DFT results

AlB2-type niobium diboride (P6/mmm, no. 191) by DFT (r2SCAN) → bulk modulus 297 GPa
NiZrS<sub>2</sub> (P3m1, no. 156) by r2SCAN+rVV10 → bulk modulus 128 GPa
olivine-type Mg<sub>2</sub>GeS<sub>4</sub> by r2SCAN+rVV10 → bulk modulus 60 GPa
infinite-layer SrCuO<sub>2</sub> (P4/mmm, no. 123) by r2SCAN+U → bulk modulus 123 GPa
MoTe<sub>2</sub> (molybdenum ditelluride) (C2/m, no. 12) by r2SCAN+D4 → bulk modulus 36 GPa [expt.: MoTe2 (P63/mmc): bulk modulus 39.4 GPa (by x-ray diffraction under pressure, on a powder)]
Nb<sub>2</sub>BS MAX phase by DFT (r2SCAN) → bulk modulus 191 GPa
Pt<sub>2</sub>Au (P6<sub>3</sub>/mmc, no. 194) by DFT (r2SCAN) → bulk modulus 226 GPa
LiMn<sub>3</sub>AsTe<sub>3</sub> (R3m, no. 160) by DFT (r2SCAN) → bulk modulus 31 GPa
CdSb<sub>2</sub>I<sub>2</sub> (R-3m, no. 166) by r2SCAN+D4 → bulk modulus 18 GPa
LuHf<sub>3</sub>Be<sub>4</sub>Ge<sub>3</sub>Si (P-6m2, no. 187) by DFT (r2SCAN) → bulk modulus 134 GPa
LiBe<sub>2</sub>NbO<sub>4</sub> (P6<sub>3</sub>/mmc, no. 194) by DFT (r2SCAN) → bulk modulus 183 GPa
Zn2SiO4 (I-42m) by DFT (r2SCAN) → bulk modulus 113 GPa
Sc<sub>2</sub>Ru<sub>3</sub>Si (P6<sub>3</sub>/mmc, no. 194) by DFT (r2SCAN) → bulk modulus 179 GPa
Li<sub>8</sub>Cu<sub>16</sub>GaSi<sub>7</sub> (Fm-3m, no. 225) by DFT (r2SCAN) → bulk modulus 115 GPa
CuReO<sub>4</sub> (copper(I) perrhenate) (P3<sub>1</sub>21, no. 152) by r2SCAN+U → bulk modulus 7 GPa [expt.: CuReO4 (I41cd): bulk modulus 26 GPa (295 K, synchrotron X-ray diffraction in a diamond anvil cell with helium)]
LiGaGe2P4 (I-42m) by r2SCAN+rVV10 → bulk modulus 73 GPa